GeAsTe3 (space group P-31m) was studied in r2SCAN and r2SCAN+rVV10, where its static dielectric constant equals 70.1.
Within r2SCAN and r2SCAN+rVV10, MoS₂ (space group P6̄m2) is found to have an electronic permittivity of 11.2, an ionic permittivity of 0.08, a refractive index of 3.34, a birefringence of 1.528, a reflectance below the gap of 0.291 and an electronic polarisability of 10.3 Å³ per formula unit. In experiments on MoS2 (2H, P63/mmc), the electronic permittivity is 6.25 (along c, infrared reflectivity). In experiments on MoS2 (layered, uniaxial, P63/mmc), the size of the birefringence is 1.34 (at 1550 nm, optically negative, spectroscopic ellipsometry). In experiments on MoS2 (molybdenite, P63/mmc), the refractive index is 4.7 (at 589.3 nm).
CaVP₂O₇ (space group P1̄) (calculated at 600 K) was studied in r2SCAN+U, where its median free path (heat carriers) equals 3.4 nm, its median speed (heat carriers) equals 3.1 km/s and its median lifetime (heat carriers) equals 1.1 ps.
Y5P4S (space group I4/m) was studied in r2SCAN, where its plasma energy equals 3.6 eV, its root mean square Fermi speed equals 0.80 ×10⁶ m/s, its coupling weighted logarithmic mean phonon energy equals 25 meV, its coupling weighted root mean square phonon energy equals 28 meV, its lambda times mean square phonon energy equals 130 meV² and its phonon energy below which half of lambda lies equals 30 meV.
Within r2SCAN, ordered GeSe₀.₅S₀.₅ (space group P2₁/m) is found to have a band edge's slope at 300 K (conduction edge at a fixed lattice) of -0.19 meV/K, a band edge's zero point shift (conduction edge at a fixed lattice) of -33 meV and a band edge's shift at 300 K (conduction edge at a fixed lattice) of -73 meV.
Within r2SCAN+rVV10 and r2SCAN, ordered Mg₀.₅Zn₀.₅Te (space group Pmc2₁) is found to have a largest longitudinal e of 0.08 C/m², a largest longitudinal d of 2.3 pC/N, a largest shear d of 5.8 pC/N, a size of hydrostatic d of 0.6 pC/N, a largest longitudinal g of 29.7 mV m/N and a largest thickness coupling k2 of 0.1 %.
Ba₃GaO₄F (space group I4/mcm) was studied in r2SCAN, where its vibrational free energy (50 K) equals 43 meV/atom, its vibrational free energy (100 K) equals 39 meV/atom, its vibrational free energy (200 K) equals 22 meV/atom, its vibrational free energy (298 K) equals -4 meV/atom, its vibrational free energy (600 K) equals -127 meV/atom and its vibrational free energy (1000 K) equals -346 meV/atom.
Within r2SCAN, Sr4Mg3F14 (space group P-62m) is found to have a largest shear thickness coupling k2 of 10.8 %, a largest clamped film e31f of 0.93 C/m² and a largest harvesting figure of 8.3 GPa.